Calculated properties

Calculations on NaYO2 (sodium yttrium oxide) (No. 166) with PBE yield a ρ_calc of 4.222 g/cm^3, a ⟨d_NN⟩ of 2.362 Å, a length of lattice vector a of 3.422 Å, a cell length c of 16.74 Å and an average of the 6 shortest interatomic distances from the Na site of 2.553 Å. Experiment gives NaYO2 (R-3m) a = 3.405, c = 16.601 Å (powder XRD).